Computed values

PBE+D3(BJ) run on delta-HAlO2 (No. 31), at 10 GPa finished: ε∞ (isotropic average) = 3.197, long-wavelength index of refraction (isotropic average) = 1.788; vs experiment: HAlO2 (boehmite, Cmcm) at ambient pressure: refractive index 1.66 (at 589 nm, average over directions)
MACE-MPA-0 (machine-learned potential) run on TiAuCu2 (P4/mmm), -3% biaxial strain in the (001) plane finished: strain energy = 7.747 meV/atom, avg. in-plane stress (+ = tension) = -2.511 GPa
B3LYP run on cubic Sr2TiSnO6 (No. 225), uniaxially strained by -2.4% along [110] finished: calculated VBM–CBM gap = 4.92 eV
PBE+D3(BJ) run on hexagonal tantalum ditelluride (No. 194) finished: mean atomic volume = 25.0 Å3/atom; vs experiment: TaTe2 (C2/m): volume 26.32 Å³/atom (diffraction)